## MoHf<sub>2</sub>C<sub>3</sub> (space group P3m1)
WC results
average volume per atom: 14.5 Å^3/atom

## Fe<sub>6</sub>Al<sub>3</sub>VSi<sub>2</sub> (space group Cmmm)
HISS results
average volume per atom: 10.6 Å^3/atom

## MgSe (magnesium selenide) (space group I-4m2)
HSE06 results
average volume per atom: 26.4 Å^3/atom

## beta-indium monoselenide, +0.5% uniaxial strain parallel to [11-20]
r²SCAN+D4 results
average volume per atom: 30.0 Å^3/atom

## K<sub>2</sub>TeCl<sub>4</sub> (space group I4/mmm)
vdW-DF2 results
average volume per atom: 31.9 Å^3/atom

## Cs<sub>2</sub>HgGeS<sub>4</sub> (space group C2)
PET-OMat-S (machine-learned potential) results
average volume per atom: 32.6 Å^3/atom

## Nb<sub>5</sub>Ge (space group Cmmm)
PBEsol results
average volume per atom: 17.0 Å^3/atom

## KRbNa2Se2 (space group P4mm)
r2SCAN results
average volume per atom: 30.0 Å^3/atom

## MgZnO2 (space group P-4m2)
PBEsol results
average volume per atom: 11.8 Å^3/atom

## AgScS2 (space group P-4m2)
BEEF-vdW results
average volume per atom: 25.1 Å^3/atom

## Pd5In (space group P-6m2)
optPBE-vdW results
average volume per atom: 16.6 Å^3/atom

## CaS<sub>2</sub> (calcium disulfide) (space group Immm)
r2SCAN results
average volume per atom: 23.5 Å^3/atom

## InSbO<sub>4</sub> (indium antimonate) (space group I4<sub>1</sub>/amd)
LDA results
average volume per atom: 12.9 Å^3/atom

## Ni<sub>3</sub>Sn (space group I4/mmm)
TM results
average volume per atom: 12.4 Å^3/atom
measured: Ni3Sn (Fm-3m): volume 13.37 Å³/atom (diffraction)

## Mg<sub>5</sub>ZnO<sub>6</sub> (space group P4/mmm)
PET-MAD-S 1.6 (machine-learned potential) results
average volume per atom: 9.4 Å^3/atom

## ZnAl<sub>2</sub>Se<sub>4</sub> (zinc aluminum selenide) (space group P-42m), -0.75% uniaxial strain parallel to [110]
r²SCAN+rVV10 results
average volume per atom: 23.5 Å^3/atom
measured: unstrained ZnAl2Se4 (I-4): volume 23.58 Å³/atom (diffraction)